Compound; Symmetry; System; Functional; Remark; Result; measured
Fe₃InGe₂; P6/mmm; -; r2SCAN, harmonic; -; "lowest Γ-point optical phonon frequency (r2SCAN, negative if imaginary) 67 cm^-1; highest q = 0 phonon frequency from the analytic part of the r2SCAN dynamical matrix 303 cm^-1; lowest r2SCAN vibrational frequency among modes that double the unit cell (negative for an imaginary mode) 55 cm^-1; wavenumber of the largest imaginary mode at the r²SCAN level (written as negative, 0 if absent) 0 cm^-1; ω_max (r2SCAN) 303 cm^-1; average phonon frequency (r2SCAN) 183 cm^-1"; -
Zn₃Al₂Te₆; C2; (101̄) face; r2SCAN+rVV10; -; γ_surf 0.52 J/m2; -
Li₂MgH₄; Pbam; -; HSE06; -; calculated energy gap 4.56 eV; -
CoP2; P21/c; -; r²SCAN; -; "elastic shear modulus 138 GPa; E-modulus 328 GPa"; -
thulium vanadate; I4₁/amd; -; r²SCAN; -; "ρ 6.14 g/cm^3; decomposition energy ΔEd (compound minus competing phases) -149 meV/atom"; -
Ba3Cu4As4; C2/m; (201) surface; r²SCAN; -; γ_surf 0.66 J/m2; -
CaAuP; P6₃/mmc; -; GGA-PBEsol; -; bulk modulus B0 78 GPa; -
Y₃GeN₂; P6₃/mmc; (213̄0) face; r²SCAN; -; vacuum work function 2.51 eV; -
Ru2TcGa; Fm-3m; -; r²SCAN; -; "ρ 10.93 g/cm^3; decomposition energy ΔEd (compound minus competing phases) 114 meV/atom; cohesive energy 5.52 eV/atom; total DOS at the Fermi energy 0.05 per eV per atom"; -
La₃Bi₂Se; P3̄m1; (101̄3) face; r2SCAN+rVV10; -; γ_surf 0.78 J/m2; -
CaV₂(PO₄)₂F₂; C2; -; r2SCAN+U; -; V/N 12.1 Å3/atom; -
Zn₂GeSe₄; I4̄2m; -; the Wannier-Mott model (on r2SCAN's masses and permittivity); by the Wannier-Mott model; calculated binding energy of the exciton associated with the optical gap 0.05 eV; -
Sr₃CaHf₄O₁₂; Pm; -; r²SCAN; -; "ρ 7.48 g/cm^3; decomposition energy ΔEd (compound minus competing phases) 8 meV/atom; cohesive energy 6.99 eV/atom"; -
ZnSb2O6; P42/mnm; -; an optimally tuned hybrid with spin-orbit coupling; -; calculated energy gap 3.48 eV; band gap = 3.31 eV (single crystal, 295 K, UV-vis absorption edge)
ScCoSn; Pnma; -; r2SCAN+DMFT at 600 K with a fixed double counting, paramagnetic, with an assumed rate for phonons; with mostly assumed scattering; "dc resistivity ρ at T = 600 K (DMFT) 162 μΩ·cm; DMFT Seebeck coefficient at 600 K 3.5 μV/K"; -
BaPbAl₄O₈; Imm2; -; HSE06, of the electrons alone, at long wavelengths; -; "n_max − n_min 0.017; n 1.783"; -
ZrTaC₂; R3̄m; -; anisotropic Eliashberg theory in PBEsol, with spin-orbit coupling; -; anisotropic Migdal–Eliashberg critical temperature Tc with spin–orbit coupling (SOC) 2.8 K; -
hexagonal barium cobaltite; -; -; r2SCAN+DMFT at 600 K with no U on the anions; -; "light transmittance τv (10 nm film, DMFT) 71.5 %; reflectance at a wavelength of 633 nm from dynamical mean-field theory 18 %; calculated paramagnetic-state gap in the dynamical mean-field theory calculation of optical properties 0.0 eV"; -
pyrite-type magnesium peroxide; -; -; a photodiode's simulation (drift-diffusion, with HSE06's gap and AMSET on r2SCAN's bands); -; "bandwidth-efficiency product 0.00 GHz; photodiode quantum efficiency (QE) at 355 nm 0.00 %"; -
Gd₂ReC₂; Pnma; -; r2SCAN, with independent particles; -; "imaginary part of the film's refractive index at 365 nm 1.98; Re(ñ) of the film at 365 nm 2.65"; -
MgFeVMo₃O₁₄; P1; -; HSE06, on the structure from r2SCAN+U, of the electrons alone, at long wavelengths; -; "n 1.894; n_max − n_min 0.154"; -
V2Ru2Ge; I4/mmm; -; r²SCAN; -; "r2SCAN electron-phonon resistivity at 300 K in the lowest-resistivity direction 25.14 μΩ·cm; resistivity anisotropy ρ_max/ρ_min (r2SCAN) 4.64; phonon-limited resistivity at 77 K from the Ziman formula (r2SCAN) 3.95 μΩ·cm; relative temperature coefficient of the electron-phonon resistivity, d(ln ρ)/dT, at 300 K 0.383 % per K; r2SCAN Drude scattering time τ at 300 K 11.0 fs; plasma energy ħω_p (r2SCAN) 3.62 eV"; -
ScGa3N4; Cm; -; HSE06 with independent particles, at long wavelengths; -; "Δn(ω→0) (IPA on HSE06 bands) 0.021; n(0) (HSE06, IPA) 2.24"; -
Cu₂InBSe₄; I4̄; -; strained cells' levels (r2SCAN, without spin-orbit coupling); -; deformation potential constant for holes 1.6 eV; -
Cd₃BeTe₄; I4̄2m; -; r2SCAN0; -; "ε∞ 6.62; frequency of the softest optical mode at the Brillouin-zone center 45 cm^-1; maximum zone-center phonon frequency with LO-TO splitting 434 cm^-1"; -
Sc₅Ti₃N₈; R3̄m; -; r²SCAN; -; formation energy -2.09 eV/atom; -
strontium nitride iodide; R3̄m; -; r2SCAN+rVV10; -; bulk modulus B0 48 GPa; -
Sc₂NiSi; Amm2; -; r²SCAN; -; calculated energy gap 0.00 eV; -
Y₂Rh₃Al; R3̄m; -; r²SCAN; -; formation energy -0.95 eV/atom; -
SrCa₃O₄; Pm3̄m; -; Boltzmann equation in r2SCAN; -; "ratio of coherence conductivity κc to total lattice thermal conductivity κL at 300 K (BTE with the r2SCAN functional) 3.28 %; ratio of maximum to minimum directional lattice thermal conductivity at 300 K from the Boltzmann transport equation with the r2SCAN functional 1.00; worst-direction phonon thermal conductivity kph at 300 K (Boltzmann transport, r2SCAN) 10.97 W/m·K; mean relative phonon linewidth at 300 K (r2SCAN) 2.9 %; average lattice thermal conductivity at 300 K from the Boltzmann transport equation with r2SCAN 10.97 W/m·K"; -
Pd₅CuP; P4/mmm; -; r²SCAN; -; magnetization M 0.00 Bohr magnetons per atom; -
CaMg5Sb4; P-3m1; -; r2SCAN+rVV10; -; "elastic shear modulus 24 GPa; E-modulus 60 GPa"; -